Calculated properties

weissbergite (TlSbS2) | r2SCAN+D3 | optical dielectric constant 9.03; vs experimental value: electronic permittivity = 10.732 (300 K, refractive index dispersion)
YbFe2O4 [R-3m] | r2SCAN+U | net magnetic moment μ 0.00 Bohr magnetons per atom
CaTaO2N [Pmc21], structure from r2SCAN relaxation | mTASK | theoretical band gap 2.44 eV; vs experimental value: CaTaO2N (alloy, Pnma): band gap = 2.6 eV
EuZn2P2 [P-3m1] | rVV10 | spin magnetic moment of Eu 6.70 μB
CdTe | vdW-DF2 | lattice parameter along the a axis 6.803 Å; vs experimental value: a = 6.482 Å (zincblende, 298 K)
rutile GeO2 [P42/mnm] | BEEF-vdW | polycrystalline shear modulus G 122 GPa | polycrystalline Young's modulus E 304 GPa | isotropic Poisson's ratio 0.242 | C11 252 GPa | C12 135 GPa | C13 145 GPa; vs experimental value: shear modulus = 150.8 GPa (rutile structure, 298 K, isotropic average), Young's modulus = 378 GPa (tetragonal), Poisson's ratio = 0.26 (tetragonal), C11 = 337.2 GPa (single crystal, ultrasonics), C12 = 188.2 GPa (rutile structure, 298 K), C13 = 187.4 GPa (rutile structure, 298 K)
NaV2O5 [Pmmn] | HSE06+D3 | spin magnetic moment of V 0.39 μB
rock-salt TmAs | MS2 | lattice parameter along the a axis 5.675 Å; vs experimental value: a = 5.711 Å (NaCl type)
AgTaO3 [R3c] | optB86b-vdW | theoretical band gap 1.87 eV
orthopyroxene MnGeO3 | BLYP | lattice parameter along the a axis 5.606 Å | b-axis lattice constant 19.705 Å | c 9.592 Å; vs experimental value: a = 5.477, b = 19.267, c = 9.248 Å (diffraction, on the paper's own axes)
LiNO3 [R-3c] | vdW-DF-cx | lattice parameter along the a axis 4.715 Å | c 15.046 Å; vs experimental value: a = 4.68, c = 15.23 Å (G0_1 type)
scheelite SrWO4 | DFT (r2SCAN) | highest Γ-point phonon frequency including LO-TO splitting 933 cm⁻¹